{"formula": "CdZn(SCN)₄", "sg": "#5", "xc": "DFT-r2SCAN", "calculated min. direct gap [eV]": 4.39}
{"formula": "NaVMoO₆", "sg": "#11", "xc": "DFT-HSE06", "calculated min. direct gap [eV]": 4.26}
{"formula": "HfMo2O8", "sg": "P213", "xc": "DFT-HSE06", "calculated min. direct gap [eV]": 5.09}
{"formula": "Sr₃SnSe₂S₂", "sg": "#42", "xc": "DFT-HSE06", "calculated min. direct gap [eV]": 1.71, "calculated fundamental gap including spin–orbit effects [eV]": 1.57, "ρ [g/cm³]": 4.36, "ΔE vs. competing phases [meV/atom]": 30}
{"formula": "Na₃Sm₂(BO₃)₃", "sg": "#46", "xc": "DFT-HSE06", "remark": "4f levels left out", "calculated min. direct gap [eV]": 5.65}
{"formula": "M'-type YTaO₄", "xc": "DFT-HSE06", "calculated min. direct gap [eV]": 6.12, "calculated fundamental gap including spin–orbit effects [eV]": 5.69, "experiment": "optical gap = 5.1 eV (at an unstated temperature, from absorption and luminescence, on a powder); YTaO4 (C2/c): optical gap = 5.0 eV (single crystal, absorption edge from Tauc plots of polarized transmittance)"}
{"formula": "KGeAs", "sg": "#186", "xc": "DFT-r2SCAN", "calculated min. direct gap [eV]": 0.65}
{"formula": "ScAcO₃", "sg": "#74", "xc": "DFT-HSE06", "calculated min. direct gap [eV]": 5.72}
{"formula": "RaPoO₃", "sg": "#161", "xc": "DFT-HSE06", "calculated min. direct gap [eV]": 3.02, "ρ [g/cm³]": 8.77}
{"formula": "Ca₃UO₆", "sg": "#14", "xc": "DFT-HSE06", "calculated min. direct gap [eV]": 4.11}
{"formula": "Sr₈H₈I₅Br₃", "sg": "#99", "xc": "DFT-HSE06", "calculated min. direct gap [eV]": 4.40}
{"formula": "alpha-NaAlO₂", "sg": "#166", "xc": "DFT-HSE06", "calculated min. direct gap [eV]": 6.84, "ρ [g/cm³]": 3.62, "ΔE vs. competing phases [meV/atom]": 46, "experiment": "density = 3.61 g/cm³ (α-NaFeO2 type, high-pressure form, synthesised at 110 kbar and 900 C)"}
{"formula": "Rb₂Hg₂PdCl₈", "sg": "#12", "xc": "DFT-HSE06", "calculated min. direct gap [eV]": 3.31}
{"formula": "Pb₂SnF₆", "sg": "#13", "xc": "DFT-HSE06", "calculated min. direct gap [eV]": 4.47, "calculated fundamental gap including spin–orbit effects [eV]": 4.12}
{"formula": "SrTeI", "sg": "#14", "xc": "DFT-HSE06", "calculated min. direct gap [eV]": 1.60}
{"formula": "BeCrO₄", "sg": "#82", "xc": "DFT-HSE06", "calculated min. direct gap [eV]": 4.00}